Q: What does PBEsol+SOC give for GdNi4Si (Cmmm)?
A: The magnetization M is 1.17 μB per atom.
In experiments on it, the saturation moment per atom is 1.2 μB (powder, 5 K, magnetisation in 50 kOe).

Q: What does LDA give for the neutral Sb vacancy in tetragonal GaB4P4Sb (I-4, No. 82) (40-atom cell, from the pure elements) (remark: doubtful: it includes the strain energy of another functional's geometry)?
A: The energy of formation is 4.24 eV.

Task: estimate the MGGAC result for a neutral Hf vacancy (site 3 of 3) in MgHf3Pd4 (P4/mmm) (32-atom cell).
Answer: density of states N(E) averaged over approximately EF ± 0.4 eV 0.700 states/eV per atom

Q: What does PBEsol give for Rh-site Ag in rhombohedral BaRh2Zn (R-3m, No. 166) (12.5% Ag)?
A: The density of states N(E) averaged over approximately EF ± 0.4 eV is 0.598 states/eV per atom.

Q: What does HISS give for an atomically thin sheet of ScOCl?
A: The E_vac − E_CBM is 3.04 eV.

Q: What does HSE06+D3(BJ) give for an atomically thin sheet of monoclinic V2MoSe6 (C2/m, No. 12) (2 layers)?
A: The E_vac − EF is 5.27 eV.

Q: What does PBEsol give for orthorhombic V2CrW (Imm2, No. 44) (remark: doubtful: it relaxed to a cell whose proportions differ from the given one's by over 8%)?
A: The density of states N(E) averaged over approximately EF ± 0.4 eV is 0.906 states/eV per atom and the ΔH_mix relative to V3W (Immm) and Cr3W (Immm) is -48.85 meV atom⁻¹.

Task: estimate the HSE06 result for the neutral P vacancy (site 1 of 2) in tetragonal In3PAsSb (P-4m2, No. 115) (24-atom cell, from the pure elements) (remark: doubtful: it includes the strain energy of another functional's geometry).
Answer: energy of formation 2.11 eV